First-principles data

KTaO2S [P4/mmm], at 20 GPa / GLLB-SC / computed band gap E_g 1.87 eV
Mn2P2S3Se3 [Cm], biaxial ε_∥ = -0.5%, (001) plane / PBE0 (remark: doubtful: the step to a band edge, which was taken from another method's bands, may not hold here) / computed band gap E_g 3.01 eV
PbSi4CGe4 [R3m] / revTPSS / computed band gap E_g 0.00 eV
Hg2Zn2Se3Te [Pm], uniaxially strained by -1.2% along [100] / PBE+D3(BJ) / computed band gap E_g 0.00 eV
MoCrO6 [Pm] / HSEsol / computed band gap E_g 3.28 eV
Al2YScN4 [P2/m] / hybrid DFT (HSE06) / computed band gap E_g 1.75 eV
magnesium germanium nitride [P3m1], biaxial ε_∥ = -0.5%, (0001) plane / hybrid DFT (HSE06) / computed band gap E_g 1.51 eV [measured: MgGeN2 (Pna21): band gap 4.28 eV (film, optical transmittance)]
Ga3PO7 [R3m], +3% biaxial strain in the (0001) plane / HSE06@PBE / computed band gap E_g 4.43 eV
Al3Ga5Se8 [P3m1] / HSE06@PBE / computed band gap E_g 1.65 eV
Ta3Mo5 [Pmmm] / DFT-PBEsol / computed band gap E_g 0.00 eV
Cu2InGaO4 [P-3m1], on the lattice of Cu2InAlO4 / hybrid DFT (HSE06) / computed band gap E_g 2.06 eV
zinc telluride [P6_3mc] / PBEsol+D3(BJ) / computed band gap E_g 1.04 eV [measured: ZnTe (F-43m): band gap 2.26 eV (298 K)]
rock-salt RbBr [Fm-3m] / GW (G0W0 from LDA) / computed band gap E_g 6.68 eV [measured: band gap 7.7 eV (single crystal)]
AlBiPAs [R3m], lattice fixed to that of InAlPAs / DFT-PBEsol / computed band gap E_g 0.00 eV
InGaS2 [R3m] / HSE06@PBE / computed band gap E_g 1.72 eV
NbLi2SbO6 [R3], R3 ordering, 100% unlike pairs / HSE06@PBE / computed band gap E_g 4.85 eV
18H-silicon carbide, biaxial ε_∥ = +2%, (11-20) plane / HSE06@PBE / computed band gap E_g 2.73 eV [measured: unstrained SiC (hexagonal, P63mc): band gap 2.86 eV (single crystal, 300 K, indirect, optical absorption)]
ZnCd2O3 [C2/m] / DFT (LDA) / computed band gap E_g 0.00 eV
In2PAs [P3m1] / PBEsol+D3(BJ) / computed band gap E_g 0.31 eV
GaAlO3 [Cm], at 10 GPa / PBE0@PBE / computed band gap E_g 5.87 eV [measured: GaAlO3 (alloy, R-3c): band gap 6.45 eV (film, XPS energy-loss onset)]
LiCuO2 [Cmcm] / DFT-PBEsol (remark: doubtful) / computed band gap E_g 0.19 eV
Ag4Co [P-1] / revPBE / computed band gap E_g 0.00 eV
Zn6Cd2S6TeSe [Pm], biaxial ε_∥ = +3%, (100) plane / HSE06@PBE / computed band gap E_g 1.37 eV
Cs4PbSnSe6 [Cm], +3% biaxial strain in the (001) plane / HSE06@PBE / computed band gap E_g 1.92 eV